{"formula": "tetragonal Cu2MnSnS4", "sg": "I-4, No. 82", "case": "in the Cu2MgSnS4 lattice", "xc": "optB86b-vdW", "magnetic moment per atom [μB per atom]": 0.6, "measured": "unstrained Cu2MnSnS4 (I-42m): saturation moment per atom 0.5875 μB (in a saturating field, 1.4 K, vibrating-sample magnetometry)"}
{"formula": "monoclinic Fe2As2O7", "sg": "C2/m, No. 12", "xc": "rev-vdW-DF2", "magnetic moment per atom [μB per atom]": 0.7}
{"formula": "tetragonal FeAu", "sg": "P4/nmm, No. 129", "xc": "HSE", "magnetic moment per atom [μB per atom]": 1.6}
{"formula": "Mg3Mn2HgSe6", "sg": "P3m1", "case": "on the lattice of Mg3Mn2HgS6", "xc": "GGA-PBEsol", "magnetic moment per atom [μB per atom]": 0.8}
{"formula": "rhombohedral NaDyS2", "sg": "R-3m, No. 166", "xc": "r²SCAN", "magnetic moment per atom [μB per atom]": 1.2}
{"formula": "cubic MnCo2Ge", "sg": "Fm-3m, No. 225", "case": "biaxially strained by -4.5% in the (001) plane", "xc": "DFT-LDA", "magnetic moment per atom [μB per atom]": 1.1, "measured": "unstrained MnCo2Ge (L21 Heusler, Fm-3m): saturation moment per atom 1.246 μB (5 K, SQUID magnetometry)"}
{"formula": "cubic NaCeOsH6", "sg": "F-43m, No. 216", "case": "pressure: 8 GPa", "xc": "HISS", "magnetic moment per atom [μB per atom]": 0.1}
{"formula": "hexagonal Co6SiGe2", "sg": "P-62m, No. 189", "xc": "HSE12", "magnetic moment per atom [μB per atom]": 1.3}
{"formula": "rhombohedral MnRhF6", "sg": "R-3, No. 148", "xc": "r²SCAN", "remark": "not the ground state", "magnetic moment per atom [μB per atom]": 0.5}
{"formula": "monoclinic VCu4", "sg": "C2/m, No. 12", "xc": "HISS", "remark": "not the ground state", "magnetic moment per atom [μB per atom]": 0.0}
{"formula": "hexagonal Mn2Ge", "sg": "P63/mmc, No. 194", "xc": "WC", "magnetic moment per atom [μB per atom]": 1.8}
{"formula": "stannite Cu2MnSnSe4", "sg": "I-42m, No. 121", "case": "biaxially strained by +2% in the (001) plane", "xc": "GGA-PBEsol", "magnetic moment per atom [μB per atom]": 0.6}
{"formula": "tetragonal Co4Si", "sg": "I4/m, No. 87", "case": "under uniaxial strain of -1% in the [001] direction", "xc": "r²SCAN", "magnetic moment per atom [μB per atom]": 1.3}
{"formula": "tetragonal ordered Pt4CoZn0.5Hg0.5", "sg": "I4/mmm, No. 139", "xc": "DFT-LDA", "magnetic moment per atom [μB per atom]": 0.4}
{"formula": "cubic YCo2Sn", "sg": "Fm-3m, No. 225", "xc": "r²SCAN", "magnetic moment per atom [μB per atom]": 0.3}
{"formula": "cubic TaRuCoMg", "sg": "F-43m, No. 216", "case": "in the TaRuCoZn lattice", "xc": "HSE", "magnetic moment per atom [μB per atom]": 0.0}
{"formula": "monoclinic Gd2Si2O7", "sg": "C2/m, No. 12", "xc": "r²SCAN", "magnetic moment per atom [μB per atom]": 1.3}
{"formula": "trigonal Ru2Al", "sg": "P-3m1, No. 164", "xc": "DFT-LDA", "remark": "not the ground state", "magnetic moment per atom [μB per atom]": 0.3}
{"formula": "trigonal VZr2S3Se3", "sg": "P3m1, No. 156", "xc": "LDA+SOC", "magnetic moment per atom [μB per atom]": 0.1}
{"formula": "Hg2CuTi-type Ti2CoSi", "case": "in the Ti2CoGa lattice", "xc": "HSE", "remark": "doubtful", "magnetic moment per atom [μB per atom]": 0.8}
{"formula": "Heusler MnPd2Sn", "xc": "optPBE-vdW", "magnetic moment per atom [μB per atom]": 1.0, "measured": "saturation moment per atom 1.06 μB (L21, spontaneous magnetisation at 4.2 or 5 K)"}
{"formula": "orthorhombic Fe3PtMn2", "sg": "Cmmm, No. 65", "case": "in the Fe3PtPd2 lattice", "xc": "GGA-PBEsol", "magnetic moment per atom [μB per atom]": 2.4}
{"formula": "D03 Fe3Si", "case": "under uniaxial strain of -0.8% in the [001] direction", "xc": "MVS", "magnetic moment per atom [μB per atom]": 1.8, "measured": "unstrained Fe3Si (D0_3, Fm-3m): saturation moment per atom 1.15 μB (polycrystal, 300 K, MPMS magnetometry)"}
{"formula": "Mn3Si", "sg": "Fm-3m", "xc": "vdW-DF-cx", "magnetic moment per atom [μB per atom]": 0.3}